Calculated properties

GeMoSi (space group C2/c) by r²SCAN+SOC => average volume per atom 14.2 Å³/atom
CdHg<sub>2</sub>SeTe<sub>2</sub> (space group P3m1) by Stillinger-Weber (force field) => average volume per atom 31.9 Å³/atom
PdSe (palladium monoselenide) (space group P4<sub>2</sub>/mmc), at 3 GPa by r2SCAN => average volume per atom 21.1 Å³/atom; vs expt.: PdSe (P42/mbc) at ambient pressure: volume 19.50 Å³/atom (153 K, diffraction)
Sn4STe3 (space group R-3m), +1% uniaxial strain along [11-20] by PBEsol => lowest zone-center optical phonon frequency (negative if imaginary) -29.97 cm^-1
CdCrF<sub>6</sub> (space group R-3), same cell size and shape as ZnCrF<sub>6</sub> by HSE06 => lowest zone-center optical phonon frequency (negative if imaginary) 124.6 cm^-1
CSnZr<sub>2</sub> (space group R-3m) by MACE-MPA-0 (machine-learned potential) => elastic stiffness coefficient c<sub>44</sub> 53.69 GPa, isotropic Poisson ratio (VRH) 0.264, polycrystalline longitudinal elastic wave velocity v<sub>l</sub> 5.467 km s⁻¹, aggregate shear-wave velocity V<sub>S</sub> 3.095 km s⁻¹, Debye temperature (elastic) 390.7 K
ZnAlAsSe (space group R3m) by PBEsol => formation energy per atom -0.55 eV atom⁻¹
NbPbRh (space group F-43m) by MVS => harmonic mean of the directional hole effective masses 0.447 m_0
Ac1 Na1 Pb2 S3 Se1 (space group Immm, no. 71) by HSE06 => calculated E<sub>gap</sub> 1.49 eV
SiP (silicon monophosphide) (space group R-3m) by GW (G0W0@PBEsol) => calculated E<sub>gap</sub> 1.04 eV; vs expt.: SiP (Cmc21): band gap 1.71 eV
Y4LaAl5 (space group P4/mmm) by PET-OMat-S (machine-learned potential) => elastic stiffness coefficient c<sub>44</sub> 62.48 GPa, isotropic Poisson ratio (VRH) 0.277, polycrystalline longitudinal elastic wave velocity v<sub>l</sub> 4.888 km s⁻¹, aggregate shear-wave velocity V<sub>S</sub> 2.714 km s⁻¹, Debye temperature (elastic) 311.5 K
Pb<sub>5</sub>SrTe<sub>6</sub> (space group C2/m), same cell size and shape as SrSn<sub>5</sub>Te<sub>6</sub> by PBEsol (remark: without LO-TO splitting) => top zone-centre optical mode 140 cm^-1
PdPtSi (space group P4/nmm) by r²SCAN+rVV10 => formation energy per atom -0.61 eV atom⁻¹
HfPtS<sub>6</sub>Zr (space group P3m1) by r²SCAN+rVV10 => calculated minimum direct energy gap 1.468 eV
Al<sub>3</sub>AsInP<sub>3</sub> (space group Pm) by GFN1-xTB (tight binding) (remark: without LO-TO splitting) => top zone-centre optical mode 396 cm^-1
CuTl<sub>5</sub>Y (space group P4/mmm) by r2SCAN => lowest zone-center optical phonon frequency (negative if imaginary) 41.06 cm^-1
TaW<sub>4</sub> (space group R-3m), ε<sub>biax</sub> = +2% in the (11-20) plane by PBEsol => average volume per atom 16.4 Å³/atom
Al<sub>5</sub>As<sub>2</sub>P<sub>2</sub>Sb (space group Imm2) by GFN1-xTB (tight binding) => average volume per atom 22.1 Å³/atom
Cl<sub>2</sub>HK<sub>3</sub> (space group P-3m1) by r2SCAN => formation energy per atom -1.58 eV atom⁻¹
Zn3STe2 (space group Cmc21) by PBEsol+D3(BJ) => m<sub>e</sub>* 0.11 m_0
Au<sub>2</sub>Pt (space group C2/m), uniaxially strained by -1.2% along [100] by CHGNet 0.3.0 (machine-learned potential) (remark: without LO-TO splitting) => top zone-centre optical mode 115 cm^-1
AlAsSiSe (space group P3m1) by r²SCAN+D3(BJ) => harmonic mean of the directional hole effective masses 0.387 m_0
Ba2HfOS3 (space group Immm) by MACE-MPA-0 (machine-learned potential) => modulus of rigidity (Hill average) 26.69 GPa, isotropic Young's modulus in the Voigt–Reuss–Hill (VRH) scheme 69.78 GPa, isotropic Poisson ratio (VRH) 0.307, polycrystalline longitudinal elastic wave velocity v<sub>l</sub> 4.177 km s⁻¹, aggregate shear-wave velocity V<sub>S</sub> 2.204 km s⁻¹, Debye temperature (elastic) 252.9 K
PtSb<sub>2</sub>Sr (space group Cmmm) by PET-OMAD-S (machine-learned potential) => formation energy per atom -0.72 eV atom⁻¹